Computed values

According to r2SCAN, ScPb2BiO6 (Amm2) has a crystal density of 8.645 g/cc, a nearest-neighbor distance averaged over all atoms of 2.128 Å, a lattice parameter a of 8.297 Å, a b-axis length of 5.921 Å, a unit-cell parameter c of 5.977 Å and a Bi-site bond length averaged over the 6 nearest neighbours of 2.099 Å. According to PBE, HfVMo2 (P2/m) has a V/N of 16.5 A^3/atom. At the r2SCAN+D3(BJ)-ATM level, LiAuO (I4/mmm) shows an elastic stiffness constant C13 of 52.30 GPa, an elastic stiffness constant C33 of 98.63 GPa, an elastic stiffness constant C44 of 15.53 GPa, a Poisson's ratio νH in the Hill approximation of 0.354, a longitudinal acoustic velocity (polycrystalline average) of 3.558 km/s and a speed of sound (shear waves, polycrystal) of 1.692 km/s. According to r2SCAN, TiNbMoSi6 (P2) ((001) biaxial strain, ε = +2.25%) has a lattice parameter a of 4.814 Å, a b-axis length of 6.652 Å, a unit-cell parameter c of 4.715 Å, a crystal density of 5.174 g/cc, a nearest-neighbor distance averaged over all atoms of 2.580 Å and a minimum distance from Ti to its nearest neighbors of 2.608 Å. According to PBEsol+U, TiO2 (Pnma) (+2.25% shear deformation between [100] and [010]) has a direction-averaged hole mass mh (harmonic mean) of 3.024 m₀. Experimentally, unstrained TiO2 (anatase, I41/amd) has a hole mass of 0.8 m_e (298 K). At the rVV10 level, GaN (P63/mmc) (at a pressure of 6 GPa) shows a V/N of 13.9 A^3/atom. When GaN (P63mc) at ambient pressure is measured, the volume is 11.52 Å³/atom (diffraction). According to PBEsol, SnTeO4 (Cmmm) has a direction-averaged hole mass mh (harmonic mean) of 0.605 m₀. According to PBEsol, Li2H2SeO5 (P21) has a minimum distance from H to its nearest neighbors of 0.992 Å and a distance from hydrogen to the furthest atom in its first coordination sphere of 0.995 Å. At the optB88-vdW level, PdNi3Al4 (P4/mmm) shows a density of states within about 0.2 eV of the Fermi energy of 0.385 states/eV per atom. At the LDA level, Li2ClI (R-3m) shows a lattice parameter a of 3.859 Å, a unit-cell parameter c of 18.62 Å, a crystal density of 3.657 g/cc, a nearest-neighbor distance averaged over all atoms of 2.661 Å, a minimum distance from Cl to its nearest neighbors of 2.602 Å and a distance from chlorine to the furthest atom in its first coordination sphere of 2.602 Å. At the PBE level, Ta (Fm-3m) shows a V/N of 18.8 A^3/atom. Measurements on Ta (P-421m) find a volume of 18.44 Å³/atom (295 K, diffraction). According to HSE06, CdHgSe2 (P3m1) ((11-20) biaxial strain, ε = -4.5%) (remark: doubtful: the step to a band edge, which was taken from another method's bands, may not hold here) has a theoretical electronic band gap of 0.34 eV. According to PBEsol, Cd5ZnS6 (P3m1) ((0001) biaxial strain, ε = -1%) (remark: without LO-TO splitting) has a highest-frequency Γ mode without LO–TO splitting of 325 cm-1. According to HSE06@PBE, a sheet of BiSbSe3 has a theoretical minimum direct energy gap of 1.483 eV. At the CHGNet 0.3.0 (machine-learned potential) level, antifluorite Rb2Te (Fm-3m) shows a longitudinal acoustic velocity (polycrystalline average) of 2.079 km/s, a speed of sound (shear waves, polycrystal) of 1.005 km/s and a ΘD (elastic) of 89.45 K. At the PBE level, wurtzite GaP shows an E_f of -0.42 eV/atom. Experiment gives GaP (F-43m) a formation enthalpy of -101 kJ/mol. According to MS2, galena (PbS) (Fm-3m) (remark: without LO-TO splitting) has a highest-frequency Γ mode without LO–TO splitting of 73 cm-1. Experimentally, it has a highest zone-centre phonon of 65.04 cm⁻¹ (300 K, zone-centre TO phonon). At the SevenNet-0 (machine-learned potential) level, double perovskite Cs2AgAsCl6 (Fm-3m) shows a lowest zone-center optical phonon frequency (negative if imaginary) of 32.75 cm-1. At the PBE level, Ti2CuAl3 (Cm) ((010) biaxial strain, ε = +1.5%) shows a V/N of 15.6 A^3/atom. At the PET-OMat-S (machine-learned potential) level, Mo2RuCu (P4mm) shows a lowest zone-center optical phonon frequency (negative if imaginary) of 70.17 cm-1. At the PBEsol level, PtNi3Si4 (R3) ((0001) biaxial strain, ε = -4.5%) shows a V/N of 11.7 A^3/atom. At the r2SCAN level, SrSi6N8 (Imm2) (under uniaxial strain of -4.5% in the [001] direction, other dimensions fixed) shows an electron effective mass m* of 1.69 m₀. At the rev-vdW-DF2 level, ZrWS4 (P2/m) (at 1 GPa) shows a lattice parameter a of 5.735 Å, a b-axis length of 3.381 Å, a unit-cell parameter c of 5.887 Å, a crystal density of 5.867 g/cc, a nearest-neighbor distance averaged over all atoms of 2.458 Å and a minimum distance from Zr to its nearest neighbors of 2.535 Å. According to PBEsol, B2 MgSc (orthorhombic Pmma input geometry) has a theoretical electronic band gap of 0.00 eV.